{"compound": "Cr3SiO8", "space_group": "Pmmm", "system": "+2.4% uniaxial strain along [001], other dimensions held", "method": "DFT-PBEsol", "net spin moment [Bohr magnetons per atom]": 0.5}
{"compound": "cubic perovskite RbMnF₃", "space_group": "#221", "system": "constrained to the KMnF₃ lattice", "method": "LDA+U", "net spin moment [Bohr magnetons per atom]": 0.0}
{"compound": "ordered Sc₀.₅In₀.₅N", "space_group": "#187", "system": "ε = +3.6% along [0001], all other strain components zero", "method": "DFT-PBE", "calculated band gap [eV]": 0.2}
{"compound": "Ba2TaSnO6", "space_group": "P4/mmm", "method": "DFT-PBEsol", "single-crystal elastic constant C44 [GPa]": 69.76, "ν_VRH": 0.250, "longitudinal sound velocity v_l (polycrystalline) [km/s]": 5.618, "shear sound speed (polycrystalline) [km/s]": 3.243, "θ_D from the mean sound velocity [K]": 439.5}
{"compound": "Sc3In2AlN6", "space_group": "P3m1", "method": "optB88-vdW", "calculated band gap [eV]": 0.7}
{"compound": "1T-HfSe₂", "space_group": "#164", "system": "biaxially strained by -3% in the (0001) plane", "method": "rev-vdW-DF2", "wavenumber of the lowest-lying optical phonon at the Brillouin zone centre (negative if imaginary) [cm-1]": 94.83}
{"compound": "Pd₂Au", "space_group": "#71", "system": "shear strain of +6.75% between the [100] and [010] directions", "method": "DFT-PBEsol", "remark": "without LO-TO splitting", "top zone-centre optical mode [cm-1]": 195}
{"compound": "TiS₂", "space_group": "#186", "method": "LAK", "remark": "doubtful: it includes the strain energy of another functional's geometry", "ΔH_f [eV/atom]": -1.5, "expt.": "TiS2 (P-3m1): formation enthalpy -426.9 kJ/mol (powder, combustion calorimetry)"}
{"compound": "PtAu", "space_group": "#166", "method": "DFT-PBEsol", "near-Fermi-level density of states (DOS, window half-width ≈ 0.4 eV) [states/eV per atom]": 0.641}
{"compound": "Y6ScInN8", "space_group": "C2/m", "system": "+2.25% uniaxial strain along [001]", "method": "DFT-PBE", "mean atomic volume [Å³/atom]": 14}
{"compound": "FePd6Au", "space_group": "P4/mmm", "system": "+0.5% biaxial strain in the (110) plane", "method": "DFT-PBE", "net spin moment [Bohr magnetons per atom]": 0.6}
{"compound": "Pt₇NiGeSi₇", "space_group": "#6", "method": "DFT-PBE", "ΔH_f [eV/atom]": -0.6}
{"compound": "MoCrC₂", "space_group": "#164", "method": "DFT-PBEsol", "ΔH_f [eV/atom]": 0.0}
{"compound": "Hf₄Nb", "space_group": "#164", "system": "at 1.5 gigapascals", "method": "DFT (LDA)", "mean atomic volume [Å³/atom]": 20}
{"compound": "GaAl2Sb3", "space_group": "Imm2", "method": "DFT-PBE", "mean atomic volume [Å³/atom]": 30}
{"compound": "Hf₄CN₂", "space_group": "#119", "system": "biaxially strained by -2.4% in the (100) plane", "method": "PET-MAD-S 1.6 (machine-learned potential)", "mean atomic volume [Å³/atom]": 13}
{"compound": "ordered Hf₀.₅Ti₀.₅", "space_group": "#65", "method": "LDA (VWN)", "calculated band gap [eV]": 0.0}
{"compound": "Tl₂Ga₂SeTe₃", "space_group": "#63", "method": "DFT-PBEsol", "crystal density [g/cm^3]": 7.350, "⟨d_NN⟩ [Å]": 2.750, "lattice parameter a [Å]": 11.56, "b [Å]": 11.82, "unit-cell parameter c [Å]": 6.681}
{"compound": "ordered ZnS₀.₆₂₅Se₀.₃₇₅", "space_group": "#156", "system": "biaxially strained by -1% in the (0001) plane", "method": "optB88-vdW", "calculated minimum direct band gap [eV]": 1.362}
{"compound": "TaMn₃Zn₄", "space_group": "#65", "system": "biaxially strained by -0.75% in the (100) plane", "method": "DFT-PBEsol", "lattice parameter a [Å]": 7.318, "b [Å]": 10.85, "unit-cell parameter c [Å]": 2.704, "crystal density [g/cm^3]": 9.395, "⟨d_NN⟩ [Å]": 2.587, "distance from tantalum to the closest atom in its first coordination shell [Å]": 2.586}
{"compound": "CsPbBr3", "space_group": "Pm-3m", "system": "on the lattice of CsPbI3", "method": "hybrid DFT (HSE06)", "calculated band gap [eV]": 2.8}
{"compound": "rhombohedral KNbO₃", "space_group": "#160", "method": "DFT-PBEsol", "ΔH_f [eV/atom]": -2.6, "expt.": "KNbO3 (orthorhombic perovskite, Amm2): formation enthalpy -1336 kJ/mol (powder, 298 K, oxide melt solution calorimetry with thermochemical cycle)"}
{"compound": "TiTe₂", "space_group": "#227", "method": "DFT-PBEsol", "near-Fermi-level density of states (DOS, window half-width ≈ 0.4 eV) [states/eV per atom]": 0.514}
{"compound": "Co2RhNiP2", "space_group": "P-62m", "method": "SevenNet-l3i5 (machine-learned potential)", "mean atomic volume [Å³/atom]": 12}
{"compound": "WMoCuAl₅", "space_group": "#123", "system": "biaxially strained by -1.5% in the (110) plane", "method": "EAM (force field)", "mean atomic volume [Å³/atom]": 16}
{"compound": "ordered Hf₀.₂₅Ti₀.₇₅O₂", "space_group": "#12", "system": "biaxially strained by +1.2% in the (001) plane", "method": "hybrid DFT (HSE06)", "calculated minimum direct band gap [eV]": 3.348}
{"compound": "Pt", "method": "GFN1-xTB (tight binding)", "mean atomic volume [Å³/atom]": 17, "expt.": "volume 15.08 Å³/atom (diffraction)"}
{"compound": "hcp Cd", "space_group": "#194", "system": "at 4 gigapascals", "method": "SCAN", "mean atomic volume [Å³/atom]": 20, "expt.": "Cd (P63/mmc) at ambient pressure: volume 21.59 Å³/atom (diffraction)"}
{"compound": "ordered Ge₀.₉Si₀.₁", "space_group": "#119", "system": "biaxially strained by -1.2% in the (001) plane", "method": "DFT-PBEsol", "E(ε) − E(0) [meV/atom]": 2.930, "average of the two in-plane principal stresses (tension taken as positive) [GPa]": -1.644}
{"compound": "MgCd5Se6", "space_group": "P3m1", "method": "DFT (r2SCAN)", "wavenumber of the lowest-lying optical phonon at the Brillouin zone centre (negative if imaginary) [cm-1]": 22.10}
{"compound": "BaSrP₄O₁₂", "space_group": "#10", "system": "shear strain of +0.75% between the [100] and [010] directions", "method": "r2SCAN+D3(BJ)", "calculated band gap [eV]": 5.8}
{"compound": "MoWS2Se2", "space_group": "P-6m2", "system": "-0.75% biaxial strain in the (0001) plane", "method": "GW (G0W0@PBE)", "remark": "doubtful", "calculated minimum direct band gap [eV]": 2.342, "expt.": "MoWS2Se2 (alloy, P63/mmc): optical gap 1.74 eV (nanostructure, UV-Vis absorbance)"}